Crystal; Space group; Case; Functional; Remark; Result; experiment
PtSi (platinum monosilicide); #12; -; PET-OMAD-S (machine-learned potential); -; "modulus of rigidity (Hill average) 44.92 GPa; Young's modulus (Voigt–Reuss–Hill average) 123.7 GPa; polycrystalline Poisson's ratio ν (Hill average) 0.377; vL (polycrystal) 4.378 km s⁻¹; isotropic aggregate VS 1.947 km s⁻¹; Debye temperature from elastic wave velocities 261.6 K"; -
YCo2NiGa4; #166; -; SevenNet-l3i5 (machine-learned potential); -; "modulus of rigidity (Hill average) 34.51 GPa; Young's modulus (Voigt–Reuss–Hill average) 93.53 GPa; c11 193.0 GPa; c12 95.84 GPa; c13 73.72 GPa; c33 127.5 GPa"; -
Sc2Si4O11; #2; -; MACE-MPA-0+D3(BJ) (machine-learned potential); -; "modulus of rigidity (Hill average) 33.03 GPa; Young's modulus (Voigt–Reuss–Hill average) 86.56 GPa; polycrystalline Poisson's ratio ν (Hill average) 0.310"; -
RbKZnTe; #216; -; DFT-PBEsol; -; "modulus of rigidity (Hill average) 7.56 GPa; Young's modulus (Voigt–Reuss–Hill average) 19.42 GPa; c11 22.01 GPa; c12 11.52 GPa; c44 9.66 GPa"; -
VMoRh10; Imm2; -; SevenNet-0 (machine-learned potential); -; "modulus of rigidity (Hill average) 55.17 GPa; Young's modulus (Voigt–Reuss–Hill average) 154.2 GPa; polycrystalline Poisson's ratio ν (Hill average) 0.397; vL (polycrystal) 5.322 km s⁻¹; isotropic aggregate VS 2.197 km s⁻¹; Debye temperature from elastic wave velocities 305.4 K"; -
Sc2Zn5Ga; #38; -; MACE-MPA-0 (machine-learned potential); -; "modulus of rigidity (Hill average) 17.61 GPa; Young's modulus (Voigt–Reuss–Hill average) 48.74 GPa; polycrystalline Poisson's ratio ν (Hill average) 0.384; vL (polycrystal) 3.918 km s⁻¹; isotropic aggregate VS 1.700 km s⁻¹; Debye temperature from elastic wave velocities 224.2 K"; -
InAl5As4Bi2; P3m1; on the lattice of InAl5As4Sb2; PET-OMAD-S (machine-learned potential); -; "modulus of rigidity (Hill average) 21.87 GPa; Young's modulus (Voigt–Reuss–Hill average) 58.62 GPa; c11 86.61 GPa; c12 48.02 GPa; c13 41.67 GPa; c33 116.4 GPa"; -
Na3YCl6 (sodium yttrium chloride); #148; -; DFT-PBEsol; -; "modulus of rigidity (Hill average) 9.48 GPa; Young's modulus (Voigt–Reuss–Hill average) 24.90 GPa; c11 31.12 GPa; c12 14.95 GPa; c13 17.96 GPa"; -
MgPd5Al4; P4/mmm; -; PET-OMAD-S (machine-learned potential); -; "modulus of rigidity (Hill average) 47.91 GPa; Young's modulus (Voigt–Reuss–Hill average) 128.3 GPa; c11 166.4 GPa; c12 120.4 GPa; c13 115.6 GPa; c33 161.8 GPa"; -
Zr2RuSi2; #71; -; PET-OMat-S (machine-learned potential); -; "modulus of rigidity (Hill average) 97.94 GPa; Young's modulus (Voigt–Reuss–Hill average) 245.5 GPa; polycrystalline Poisson's ratio ν (Hill average) 0.253; vL (polycrystal) 6.654 km s⁻¹; isotropic aggregate VS 3.825 km s⁻¹; Debye temperature from elastic wave velocities 493.3 K"; -
AgNi7; #166; -; SevenNet-l3i5 (machine-learned potential); -; "modulus of rigidity (Hill average) 61.13 GPa; Young's modulus (Voigt–Reuss–Hill average) 164.6 GPa; c11 298.6 GPa; c12 142.0 GPa; c13 107.8 GPa; c33 294.0 GPa"; -
Pt2RhCo4Ni; #123; -; DFT-PBEsol; -; "modulus of rigidity (Hill average) 121.3 GPa; Young's modulus (Voigt–Reuss–Hill average) 311.8 GPa; c11 353.1 GPa; c12 201.8 GPa; c13 182.7 GPa; c33 339.6 GPa"; -
ordered TaPtAl0.5In0.5; #115; -; DFT-PBEsol; -; "modulus of rigidity (Hill average) 78.39 GPa; Young's modulus (Voigt–Reuss–Hill average) 205.9 GPa; c11 296.7 GPa; c12 112.6 GPa; c13 142.2 GPa"; -
CrAl; #227; -; DFT-PBEsol; -; "modulus of rigidity (Hill average) 61.85 GPa; Young's modulus (Voigt–Reuss–Hill average) 162.0 GPa; largest atomic spin magnetic moment 1.314 μ_B; polycrystalline Poisson's ratio ν (Hill average) 0.309; vL (polycrystal) 6.575 km s⁻¹"; -
Be4FeGe; F-43m; on the lattice of Be4FeSi; DFT-r2SCAN; -; "modulus of rigidity (Hill average) 142.2 GPa; Young's modulus (Voigt–Reuss–Hill average) 348.0 GPa; c11 452.4 GPa; c12 88.70 GPa; c44 120.5 GPa; polycrystalline Poisson's ratio ν (Hill average) 0.224"; -
In4AlPSb4; Imm2; -; PET-OMAD-S (machine-learned potential); -; "modulus of rigidity (Hill average) 20.14 GPa; Young's modulus (Voigt–Reuss–Hill average) 52.74 GPa; polycrystalline Poisson's ratio ν (Hill average) 0.309; Vickers hardness predicted by an empirical model 3.042 GPa; vL (polycrystal) 3.693 km s⁻¹; isotropic aggregate VS 1.941 km s⁻¹"; -
fluorite-type tin(IV) oxide; -; -; PET-OMat-S (machine-learned potential); -; "modulus of rigidity (Hill average) 44.00 GPa; Young's modulus (Voigt–Reuss–Hill average) 121.8 GPa; c11 433.6 GPa; c12 45.90 GPa; c44 4.67 GPa; polycrystalline Poisson's ratio ν (Hill average) 0.384"; "SnO2 (P42/mnm): Young's modulus 263 GPa (298 K), Poisson's ratio 0.29 (single crystal, Voigt-Reuss-Hill average of ultrasonic elastic constants); SnO2 (cassiterite (rutile structure), P42/mnm): shear modulus 101.8 GPa (298 K, isotropic average)"
ScSiGe; #63; -; PET-MAD-S 1.6 (machine-learned potential); -; "modulus of rigidity (Hill average) 42.92 GPa; Young's modulus (Voigt–Reuss–Hill average) 110.3 GPa; polycrystalline Poisson's ratio ν (Hill average) 0.285; vL (polycrystal) 5.577 km s⁻¹; isotropic aggregate VS 3.060 km s⁻¹; Debye temperature from elastic wave velocities 390.5 K"; -
CaMoO4 (calcium molybdenum oxide); #88; at 16 GPa; PET-MAD-S 1.6 (machine-learned potential); -; "modulus of rigidity (Hill average) 27.86 GPa; Young's modulus (Voigt–Reuss–Hill average) 78.81 GPa; c11 246.1 GPa; c12 145.1 GPa; c13 99.40 GPa; c33 213.6 GPa"; "CaMoO4 (I41/a) at ambient pressure: shear modulus 39.84 GPa (293 K, Hill average from single-crystal elastic constants), Young's modulus 103 GPa, C12 66.4 GPa (single crystal), C13 44.6 GPa (single crystal), C33 126 GPa (single crystal, 293 K); CaMoO4 (tetragonal, I41/a) at ambient pressure: C11 144.7 GPa (single crystal, 298 K)"
Zn3STe2; #1; -; PET-OMat-S (machine-learned potential); -; "modulus of rigidity (Hill average) 26.38 GPa; Young's modulus (Voigt–Reuss–Hill average) 67.63 GPa; frequency of the highest optical mode at Γ in the computed cell 279.6 cm^-1; relative energy vs. C222 ordering -5.497 meV atom⁻¹; polycrystalline Poisson's ratio ν (Hill average) 0.282; vL (polycrystal) 3.919 km s⁻¹"; -
La4Sc3InO12; #2; -; MACE-MPA-0 (machine-learned potential); -; "modulus of rigidity (Hill average) 72.78 GPa; Young's modulus (Voigt–Reuss–Hill average) 188.3 GPa; polycrystalline Poisson's ratio ν (Hill average) 0.294; vL (polycrystal) 6.435 km s⁻¹; isotropic aggregate VS 3.477 km s⁻¹; Debye temperature from elastic wave velocities 482.2 K"; -
ZrMo2O8 (zirconium(IV) molybdate); #164; -; rev-vdW-DF2; doubtful: the cell is unstable against strain in DFT; "modulus of rigidity (Hill average) 8.32 GPa; Young's modulus (Voigt–Reuss–Hill average) 22.90 GPa; c11 102.2 GPa; c12 68.73 GPa; c13 21.23 GPa; c33 13.87 GPa"; -
Co2NiPd; #129; -; PET-OMat-S (machine-learned potential); -; "modulus of rigidity (Hill average) 85.05 GPa; Young's modulus (Voigt–Reuss–Hill average) 220.1 GPa; c11 323.1 GPa; c12 79.70 GPa; c13 142.6 GPa; c33 231.8 GPa"; -
Ru4PdGa5; #123; -; PET-MAD-S 1.6 (machine-learned potential); -; "modulus of rigidity (Hill average) 77.00 GPa; Young's modulus (Voigt–Reuss–Hill average) 201.8 GPa; c11 269.2 GPa; c12 141.6 GPa; c13 121.8 GPa; c33 285.2 GPa"; -